Simulation summary

| crystal | symmetry | system | measured | functional | remark | result |
|---|---|---|---|---|---|---|
| Mo2GaC | P-6m2 | - | - | HSE | doubtful: differences from other cells or methods may come from unequal k-meshes, smearings or other settings | average DOS within approximately ±0.2 eV of the Fermi level 0.352 states/eV per atom |
| SnGe3 | R3m | at a pressure of 0.5 GPa | - | optB88-vdW | - | average DOS within approximately ±0.2 eV of the Fermi level 0.053 states/eV per atom |
| Ru3Pt | Imm2 | - | - | HSE | - | average DOS within approximately ±0.2 eV of the Fermi level 0.784 states/eV per atom; average Fermi velocity 5.062 10⁵ m/s |
| CuGeOS | P4/nmm | - | - | r²SCAN | - | average DOS within approximately ±0.2 eV of the Fermi level 0.334 states/eV per atom |
| Ni3Zn2Sn | P-3m1 | - | - | MGGAC | - | average DOS within approximately ±0.2 eV of the Fermi level 0.472 states/eV per atom |
| FePd3Ni2 | Cmmm | - | - | GGA-PBEsol | - | average DOS within approximately ±0.2 eV of the Fermi level 0.935 states/eV per atom; spin polarisation near the Fermi level -64.69 %; polycrystalline shear modulus in the Voigt-Reuss-Hill approximation 88.16 GPa; Hill-averaged Young's modulus 231.5 GPa; maximum site-projected spin moment 3.166 μB; Poisson's ratio (Voigt–Reuss–Hill average) 0.313 |
| Cu2HgGeSe3Te | Cm | - | - | r²SCAN | - | average DOS within approximately ±0.2 eV of the Fermi level 0.041 states/eV per atom |
| PtTa2S4Se2 | C2/m | at a pressure of 1.5 GPa | - | rev-vdW-DF2 | - | average DOS within approximately ±0.2 eV of the Fermi level 0.156 states/eV per atom |
| Mn4RhPt | F-43m | - | - | GGA-PBEsol | not the ground state | average DOS within approximately ±0.2 eV of the Fermi level 1.510 states/eV per atom; spin polarisation near the Fermi level 39.34 %; maximum site-projected spin moment 0.929 μB |
| GdMn2Si2 | I4/mmm | - | - | GGA-PBEsol | - | average DOS within approximately ±0.2 eV of the Fermi level 0.544 states/eV per atom; spin polarisation near the Fermi level -5.78 %; maximum site-projected spin moment 6.766 μB |
| V4CrMn | P4/mmm | (100) biaxial strain, ε = +1.2% | - | GGA-PBEsol | - | average DOS within approximately ±0.2 eV of the Fermi level 0.850 states/eV per atom; strain energy 4.381 meV atom⁻¹; direction-averaged in-plane stress σ_ip (positive for tension) 5.046 GPa |
| Rh4CuAl3 | Pmmm | at a pressure of 3 GPa | - | r²SCAN | - | average DOS within approximately ±0.2 eV of the Fermi level 0.401 states/eV per atom |
| SrCuSb2 | P4/nmm | - | - | GGA-PBEsol | - | average DOS within approximately ±0.2 eV of the Fermi level 0.467 states/eV per atom |
| PbSnZn2Te4 | C2/m | on the lattice of CdSnZn2Te4 | - | BLYP | - | average DOS within approximately ±0.2 eV of the Fermi level 0.245 states/eV per atom |
| Mn2AlB2 MAB phase | Cmmm | -1% uniaxial strain along [001] | unstrained Mn2AlB2 (Cmmm): ordered moment = 0.71 μB (for Mn, 1.6 K, neutron powder diffraction) | HISS | doubtful: the run may have ended in a false, metastable or unconverged electronic or spin state | average DOS within approximately ±0.2 eV of the Fermi level 0.167 states/eV per atom; spin polarisation near the Fermi level -14.71 %; maximum site-projected spin moment 0.943 μB; strain energy 1.227 meV atom⁻¹; longitudinal stress in uniaxial tension (+) or compression (−) -5.558 GPa |
| V5RuSi2 | P-4m2 | - | - | HISS+SOC | - | average DOS within approximately ±0.2 eV of the Fermi level 0.336 states/eV per atom |
| BaLuCuAlO5 | P4mm | - | - | LDA | - | average DOS within approximately ±0.2 eV of the Fermi level 0.083 states/eV per atom |
| Hf3Pt | Pm-3n | - | - | r²SCAN | - | average DOS within approximately ±0.2 eV of the Fermi level 1.067 states/eV per atom; polycrystalline shear modulus in the Voigt-Reuss-Hill approximation 35.11 GPa; Hill-averaged Young's modulus 97.84 GPa; elastic stiffness constant C11 245.1 GPa; elastic stiffness constant C12 106.7 GPa; elastic stiffness constant C44 21.48 GPa |
| Y4SnGeSe2 | P2/m | - | - | GGA-PBEsol | - | average DOS within approximately ±0.2 eV of the Fermi level 0.282 states/eV per atom |
| SrYMg4Pt2 | Amm2 | +1% [100] uniaxial strain | - | GGA-PBEsol | - | average DOS within approximately ±0.2 eV of the Fermi level 0.566 states/eV per atom; strain energy 0.419 meV atom⁻¹; longitudinal stress in uniaxial tension (+) or compression (−) 0.584 GPa |
| Ta2Ru | C2/m | - | - | optB88-vdW | - | average DOS within approximately ±0.2 eV of the Fermi level 0.717 states/eV per atom |
| Rh2Pd3 | R-3m | at a pressure of 2 GPa | - | GGA-PBEsol | - | average DOS within approximately ±0.2 eV of the Fermi level 1.698 states/eV per atom |
| SrPdCoAl5 | Imm2 | - | - | LDA | - | average DOS within approximately ±0.2 eV of the Fermi level 0.473 states/eV per atom |
| ZrCoGe2 | P4/nmm | - | - | GGA-PBEsol | - | average DOS within approximately ±0.2 eV of the Fermi level 0.534 states/eV per atom; polycrystalline shear modulus in the Voigt-Reuss-Hill approximation 86.52 GPa; Hill-averaged Young's modulus 215.3 GPa; elastic stiffness constant C11 239.9 GPa; elastic stiffness constant C12 97.77 GPa; elastic stiffness constant C13 101.4 GPa |